How well do first-principles methods describe BaGe2As2 (P42mc)?

Lattice constant a: lab: 7.786 Å (single crystal, X-ray diffraction) | calculated: hybrid DFT (HSE06) 7.839 Å; DFT (r2SCAN) 7.86 Å
Lattice constant c: lab: 8.664 Å | calculated: DFT (r2SCAN) 8.707 Å; hybrid DFT (HSE06) 8.7 Å
Volume: lab: 26.26 Å³/atom (diffraction) | calculated: hybrid DFT (HSE06) 26.73 Å³/atom; DFT (PBEsol) 26.38 Å³/atom; SOGGA11 26.64 Å³/atom; r2SCAN+rVV10 26.46 Å³/atom; PET-OMAD-S (machine-learned potential) 26.22 Å³/atom; DFT (r2SCAN) 26.89 Å³/atom